Simulation summary

compound  space group  case  expt.  theory  remark  highest-frequency Γ mode without LO–TO splitting [1/cm]
MgCd$_{2}$ZnTe$_{4}$  Pmm2  -  -  PET-MAD-S 1.6+D3(BJ) (machine-learned potential)  without LO-TO splitting  263
B$_{2}$NAs  R3m  -  -  GGA-PBEsol  without LO-TO splitting  1068
Rb$_{4}$STe  R-3m  -  -  PET-OMat-S (machine-learned potential)  without LO-TO splitting  151
Ag$_{2}$TeI$_{6}$  R-3  -  -  HSE06+D3(BJ)  without LO-TO splitting  160
Li$_{2}$SiS$_{3}$  Cmc2$_{1}$  -  -  GGA-PBEsol  without LO-TO splitting  584
Ta$_{2}$Ni$_{4}$Al$_{3}$Ga$_{3}$  I4/mmm  using the V$_{2}$Ni$_{4}$Al$_{3}$Ga$_{3}$ cell parameters  -  MACE-MPA-0 (machine-learned potential)  without LO-TO splitting  345
AlSiP  P3m1  -3% (0001) biaxial strain  -  GGA-PBEsol  without LO-TO splitting  520
Co7In  Fm-3m  on the lattice of Rh7In  -  PET-OMat-S (machine-learned potential)  without LO-TO splitting  192
CaLaNS  R3m  -  -  r²SCAN  without LO-TO splitting  399
Cd$_{5}$S$_{2}$SeTe$_{2}$  R3m  -  -  PET-OMat-S (machine-learned potential)  without LO-TO splitting  270
Sb3InSe2S2Te2  Cm  on the lattice of Sb3GaSe2S2Te2  -  r2SCAN+D3(BJ)  without LO-TO splitting  263
α-germanium(IV) nitride  -  (11-20) plane strained biaxially by +3.6%, remaining dimensions unchanged  unstrained Ge3N4 (Fd-3m): highest zone-centre phonon 856 cm⁻¹ (powder, Raman spectroscopy)  GGA-PBEsol  without LO-TO splitting  805